Calculated properties

crystal; space group; system; measured; theory; computed band gap [eV]
α-gallium fluoride; -; (101̄0) surface, thickness t = 7.2 Å; bulk GaF3 (rhombohedral, R-3c): band gap = 9.6 eV; GGA-PBEsol; 3.57
NiCo₂Si₆; I4/mmm; (100) surface, thickness t = 7.5 Å; -; WC; 0.00
VW2Si6; Immm; -; -; GGA-PBEsol; 0.00
lanthanum diiodide (LaI₂); I4/mmm; sheet, 1 monolayer; bulk LaI2 (I4/mmm): band gap = 0 eV (metallic, no gap); r2SCAN+rVV10; 0.00
MoSnPtSe₆; R3; -; -; DFT-LDA; 0.00
Al₂In₃As₄Sb; Cm; -; -; optB88-vdW; 0.28
cubic barium fluoride; Fm3̄m; (111) surface, thickness t = 3.6 Å; bulk BaF2 (fluorite, Fm-3m): band gap = 10.59 eV (low temperature); HSE06 hybrid DFT; 7.33
ordered Ga₀.₅Al₀.₅N; Pmn2₁; (100) surface, thickness t = 4.7 Å; -; DFT-LDA; 1.64
γ-lithium metaborate; -; (110) surface, thickness t = 8.9 Å; bulk LiBO2 (P21/c): optical gap = 7.56 eV (vacuum-UV transmission cutoff); HSE06@PBE; 7.09
titanium monosilicide (TiSi); -; (100) film, roughly 10 Å in thickness, outermost Si sites occupied by C; -; vdW-DF2; 0.00
aluminum tantalate (AlTaO₄); -; (001) film, approximately 10 Å thick; -; HSEsol; 4.48
Ga₂AlInAs₃Sb; Cm; -; -; GGA-PBEsol; 0.00
InAlSbBi; R3m; (112̄0) surface, thickness t = 9.2 Å; -; GGA-PBE; 0.66
Co₂ReWP₂; Pmn2₁; (100) surface, thickness t = 3.8 Å; -; GGA-PBE; 0.00
zirconium disulfide (ZrS₂); P2₁/c; (001) surface, thickness t = 15.6 Å; bulk ZrS2 (1T octahedral layered, P-3m1): band gap = 1.68 eV; HSE06@PBE; 1.93
GaIn₂P₃; I4̄m2; (100) surface, thickness t = 4.0 Å; -; r2SCAN meta-GGA; 1.81
Sn₃TiS₇Se; Cm; sheet, 2-layer; -; GGA-PBEsol; 0.42
B₂NP; -; (11-20) film, thickness t ≈ 7 Å (ordered-cell indices), Sb substitution at the outermost P sites; -; PBEsol+D3; 0.35
bismuth disulfide (BiS₂); C2/m; (001) surface, thickness t = 22.0 Å; bulk BiS2 (C2/m): optical gap = 1.1 eV (at an unstated temperature, by UV-Vis-NIR spectroscopy); TPSS; 1.18
B1 indium phosphide; -; (001) surface, thickness t = 8.3 Å; InP (F-43m): band gap = 1.3 eV (p-type); GGA-PBE; 0.00
In6AlGaTe7S; Cm; -; -; GGA-PBEsol; 0.00
rock-salt lithium chloride; -; (001) surface, thickness t = 12.7 Å; bulk LiCl (Fm-3m): band gap = 9.4 eV; HSEsol; 7.10
La₄N₂S₃; Pnnm; (100) surface, thickness t = 10.2 Å; -; GGA-PBE; 1.08
zinc-blende gallium phosphide; F4̄3m; (110) surface, thickness t = 9.6 Å; bulk GaP (sphalerite, F-43m): band gap = 2.35 eV (298 K); HSE06@PBE; 1.59